Computed values

When Sr2ZrPdO6 (Fm-3m) is calculated with CAM-B3LYP, the theoretical bandgap energy is 6.32 eV.
When C2H4N2S2 (P21/c) is calculated with DD-r2SCANH, the theoretical bandgap energy is 4.14 eV.
When LaF3 (P63/mmc) is calculated with QSGW, the theoretical bandgap energy is 12.80 eV. Measurements on LaF3 (P-3c1) find a band gap of 10.0 eV (approximate value).
When Hg3WN4 (I-42m) (+2% uniaxial strain parallel to [001]) is calculated with DFT (PBEsol), the theoretical bandgap energy is 0.00 eV.
When VPd3 (P63/mmc) is calculated with HISS, the theoretical bandgap energy is 0.00 eV.
When TiNbC (P3m1) (P3m1 order with 25% unlike pairs) is calculated with r2SCAN meta-GGA, the theoretical bandgap energy is 0.00 eV.
We ran AM05 on MgSc2O4 (Cmce) (using the MgLu2O4 cell parameters) and found that its theoretical bandgap energy is 3.16 eV.
When ZnIn2PbAs4 (I-42m) is calculated with PBEsol0, the theoretical bandgap energy is 0.40 eV.
We ran HSE06 hybrid DFT on Mg2Cu4SiGeS6Se2 (Cm) (under an applied pressure of 15 GPa) and found that its theoretical bandgap energy is 2.10 eV.
When SnGeO4 (I41/amd) is calculated with HSE06 hybrid DFT, the theoretical bandgap energy is 3.12 eV.
When ScRh5Sb (P4/mmm) (on the lattice of ScPd5Sb) is calculated with r2SCAN meta-GGA, the theoretical bandgap energy is 0.00 eV.
When chalcopyrite MgSiP2 (-4.5% uniaxial strain parallel to [110]) is calculated with DFT (PBEsol), the theoretical bandgap energy is 1.29 eV. In the lab, unstrained MgSiP2 (chalcopyrite, I-42d) shows a band gap of 2.34 eV (UV-vis-NIR transmittance).
When Ca2Ag2CuNi7 (Pm) is calculated with HSE06 hybrid DFT, the theoretical bandgap energy is 0.00 eV.
When phi-AgIn2 (I4/mcm) (+0.75% uniaxial strain along [001]) is calculated with SCAN+rVV10, the theoretical bandgap energy is 0.00 eV. As measured, unstrained AgIn2 (C16, I4/mcm) has a band gap of 0 eV (a metal, no gap).
When ZrSi4C5 (P3m1) is calculated with HSE06 hybrid DFT, the theoretical bandgap energy is 1.67 eV.
When Zn2LaAuTe4 (P2/m) (under an applied pressure of 3 GPa) is calculated with HSE06 hybrid DFT, the theoretical bandgap energy is 0.00 eV.
We ran HSE06 hybrid DFT on HfNi2Si2 (I4/mmm) (+0.5% uniaxial strain parallel to [110]) and found that its theoretical bandgap energy is 0.00 eV.
We ran PBEsol+D3(BJ) on Ag (Fm-3m) (biaxial ε∥ = -0.75%, (111) plane) and found that its theoretical bandgap energy is 0.00 eV. In experiments on unstrained Ag (Fm-3m), the band gap is 0 eV (a metal, no gap).
We ran HSE06+D3(BJ) on 1T-NbS2 (-0.5% uniaxial strain parallel to [0001]) and found that its theoretical bandgap energy is 0.00 eV. In experiments on unstrained NbS2 (P63/mmc), the band gap is 0 eV (a metal, no gap).
We ran HISS on 3R-TaSe2 (under an applied pressure of 2 GPa) and found that its theoretical bandgap energy is 0.00 eV. In experiments on TaSe2 (R3m) at ambient pressure, the band gap is 0 eV (a metal, no gap).
We ran HSE06 hybrid DFT on ZrRuSi (Pnma) (+2.4% uniaxial strain parallel to [001]) and found that its theoretical bandgap energy is 0.00 eV. When unstrained ZrRuSi (Fe2P type, P-62m) is measured, the band gap is 0 eV (a metal, no gap).
When Ga2B4N3As3 (Amm2) is calculated with DD-PBE0+SOC, the theoretical bandgap energy is 0.90 eV.
When Sn5SSe5Te4 (P3m1) (biaxial ε∥ = +2%, (0001) plane) is calculated with rev-vdW-DF2, the theoretical bandgap energy is 0.00 eV.
When δ′-Ti2N (+1.2% uniaxial strain parallel to [001]) is calculated with OFR2, the theoretical bandgap energy is 0.00 eV.